Simulation summary

According to GFN1-xTB (tight binding), trigonal W₃MoS₃Se₅ [P3m1, trigonal] (remark: doubtful: it relaxed to a cell whose proportions differ from the given one's by over 8%) has a computed E_g (direct) of 1.008 eV. At the HSE level, trigonal AcHgO₆I [P312, trigonal] (+3% biaxial strain in the (0001) plane) shows a computed E_g (direct) of 2.947 eV. According to DFT-LDA, cubic ZnO₂ (-4.5% biaxial strain in the (001) plane) has a computed E_g (direct) of 2.231 eV. At the HSE level, orthorhombic PbMgO₂ [Pnma, orthorhombic] (at 8 GPa) shows a computed E_g (direct) of 2.854 eV. At the DD-r2SCANH level, trigonal InSiS₃ [P3̄1m, trigonal] (+1% biaxial strain in the (0001) plane, other dimensions held) shows a computed E_g (direct) of 3.299 eV. At the HSE level, trigonal Y₂In₃Ga₃N₈ [P3m1, trigonal] shows a computed E_g (direct) of 1.558 eV. According to r²SCAN, hexagonal BaAgP [P6̄m2, hexagonal] has a computed E_g (direct) of 0.964 eV. At the GW (G₀W₀@PBEsol) level, monoclinic ScNbO₄ [C2/m, monoclinic] shows a computed E_g (direct) of 5.535 eV. Experimentally, ScNbO4 (monoclinic wolframite-type, P2/c) has a band gap of 4.8 eV (powder, UV-vis diffuse reflectance). At the evGW0@r2SCAN level, monoclinic B₄N₃P [Cm, monoclinic] (-0.5% biaxial strain in the (001) plane) shows a computed E_g (direct) of 2.184 eV. According to evGW@r2SCAN, Ruddlesden-Popper Ba₂ZrO₄ (-4.5% biaxial strain in the (001) plane) has a computed E_g (direct) of 5.184 eV. At the PBEsol+U level, Ca4ZnO5 [I4] (+3.6% shear strain between [001] and [110]) shows a computed E_g (direct) of 3.210 eV. At the DFT-LDA level, trigonal Se [P3₁21, trigonal] (+1.5% uniaxial strain along [1-100], other dimensions held) shows a computed E_g (direct) of 1.461 eV. In the lab, unstrained Se (P3221) shows a smallest direct gap of 1.95 eV (at an unstated temperature).